- 3R-NbS2 in R3m, point defect Cl_S (site 1 of 2), 7.14% Cl: PBE+D3(BJ) lattice parameter a 3.297 angstrom, length of lattice vector c 17.74 angstrom, average bond length at the dopant site (3 nearest neighbors) 2.544 angstrom, ΔV_atom/V_atom 0.561 %
- ordered MoS1.5Se0.5 in P-3m1, neutral point defect v_Se, 36-atom cell, from the pure elements: PBE+D3(BJ) ΔEf 2.65 eV
- (11-20) CuPt-ordered In0.5Al0.5P surface in R3m, 6.1 Å film: HSE06@PBE calculated band gap 1.30 eV [measured: In0.5Al0.5P (alloy, F-43m): smallest direct gap = 2.69 eV (film, 5 K)]
- (110) fcc Fe surface in Fm-3m, 4.9 Å film: GGA-PBE density of states within about 0.2 eV of the Fermi energy 0.939 states/eV per atom, near-EF spin polarization -54.64 %, highest spin moment of any atom 2.864 Bohr magnetons
- AuCu3-type YIn3 in Pm-3m, neutral In vacancy, 32-atom cell: GGA-PBEsol density of states within about 0.4 eV of the Fermi energy 0.428 states/eV per atom
- Sr2N in R-3m, (11-20) surface, 9.5 Å film: r²SCAN density of states within about 0.2 eV of the Fermi energy 0.355 states/eV per atom
- rocksalt PbS in Fm-3m: GGA-PBEsol calculated minimum direct band gap 0.176 eV [measured: smallest direct gap = 0.41 eV (rocksalt, 300 K)]
- NiPt in P-6m2, (11-20) surface, 9.4 Å film: PET-OMat-S (machine-learned potential) surface energy 2.17 J m-2
- TiMoCo6 in P-6m2, neutral H interstitial, 24-atom cell: AM05 density of states within about 0.4 eV of the Fermi energy 1.065 states/eV per atom
- chernovite (AsO4Y), (110) surface plane, 10.0 Å film: GGA-PBEsol surface energy 0.87 J m-2
- HfTiSi4 in F222: SevenNet-l3i5 (machine-learned potential) shear modulus (VRH average) 63.30 GPa, Hill-averaged Young's modulus 166.4 GPa
- cubic CV, neutral point defect O_i, 32-atom cell: RPBE+U density of states within about 0.4 eV of the Fermi energy 0.461 states/eV per atom
- ordered AcOBr0.25Cl0.75 in I4mm: PBE0 (remark: doubtful: it includes the strain energy of another functional's geometry) mixing enthalpy with respect to P4/nmm AcOCl and P4/nmm AcOBr 5.104 meV atom⁻¹
- SSe2Zn3 in Cmc21: HSE06@PBE calculated band gap 2.74 eV
- Na4Ta3NbO12 in Im-3m: SevenNet-0 (machine-learned potential) elastic Debye temperature θD 578.7 K
- ordered Sn0.25Si0.75 in R3m: LAK calculated widest band gap in the vicinity of the Fermi level 0.664 eV, calculated energy gap between occupied and unoccupied states 0.664 eV